PET-OMAD-S (machine-learned potential) predicts that SrZnSi(11-20) [P63/mmc, no. 194] (film 6.4 angstroms in thickness) has a surface energy per unit area of 1.1 J m⁻².
rev-vdW-DF2 predicts that Ta_Mo in V2MoSe6 [P-1, no. 2] (substitution level 1/4) (remark: doubtful: it includes the strain energy of another functional's geometry) has a ΔE_sub of -0.8 eV.
PET-OMAD-S (machine-learned potential) predicts that Ga_Si^× (3-fold site) in Y3GaSi3 [Imm2, no. 44] (supercell size: 35 atoms, reference: pure elements) has a formation energy E_f of 0.1 eV.
r²SCAN predicts that In_Al^× in InGa2AlP4 [P1, no. 1] (48 atoms per supercell) has an average outward displacement of the defect's nearest neighbors of 0.142 Å and a largest displacement of a host atom of 0.144 Å.
HSE06@PBE predicts that ordered In0.5Al0.5P [P-4m2, no. 115] has a computed max. energy gap near E_F of 2.259 eV and a computed energy separation between the highest filled and lowest empty states of 2.259 eV. In the lab, In0.5Al0.5P (alloy, F-43m) shows a smallest direct gap of 2.69 eV (film, 5 K).
LDA gives V_Cd^× in CdHgZn2S4 [I-4, no. 82] (supercell size: 32 atoms, reference: pure elements) (remark: doubtful: it includes the strain energy of another functional's geometry) a formation energy E_f of 4.1 eV.
CAM-B3LYP gives YRhZn2Cd2 [Imm2, no. 44] a volume of 18 A^3/atom.
HSE06 predicts that Au_Ge^× in Ca3AuIn3Ge2 [P31m, no. 157] (27 atoms per supercell) has a density of electronic states g(E) within roughly 0.4 eV on either side of the Fermi level of 0.217 states/eV per atom.
r²SCAN+D3(BJ) gives Al substituting for Mo in TaWMo2Se8 [Imm2] (1 in 4) (remark: doubtful: the cells may differ in a second way, such as a distortion that only some of them made, so their differences needn't come from the stated change) a density of electronic states g(E) within roughly 0.4 eV on either side of the Fermi level of 0.478 states/eV per atom.
HSE06 gives a sheet of Ge8Se3STe4 a computed bandgap energy of 0.9 eV.
r²SCAN predicts that Br substituting for Se (next to 3 Cd and 1 Zn) in Cd2ZnSeTe2 [P3m1] (1 in 6) (remark: doubtful) has a total spin moment per cell of 0.387 μB and a largest on-site spin moment of 0.026 μB.
HSE06 gives Pt2NiCu3(0 0 1) [I41/amd, no. 141] (film 5.5 angstroms in thickness) a near-E_F spin polarization of -27.48 % and a largest on-site spin moment of 1.522 μB.
r²SCAN predicts that Ti substituting for Sn in Zn2SnSe4 [I-42m] (1 in 5) has an a of 5.675 Å, a unit cell dimension c of 11.15 Å, a mean dopant–neighbour distance over the 4 closest atoms of 2.406 Å and an atomic volume change ΔΩ/Ω_0 of -0.693 %.
PBEsol predicts that the (001) surface of VB [Pnma] (8.5 Å film) has a surface energy per unit area of 4.4 J m⁻².
HSE06 predicts that Sn_In in Y6RuIn2 [P31m, no. 157] (substitution level 1/6) (remark: doubtful: the cells may differ in a second way, such as a distortion that only some of them made, so their differences needn't come from the stated change) has a density of electronic states g(E) within roughly 0.4 eV on either side of the Fermi level of 0.772 states/eV per atom.
HSE06 predicts that V_Ga^× (13-fold site) in BaRhPt2Ga4 [R-3m, no. 166] (supercell size: 32 atoms, reference: pure elements) (remark: doubtful: it includes the strain energy of another functional's geometry) has a formation energy E_f of 1.5 eV.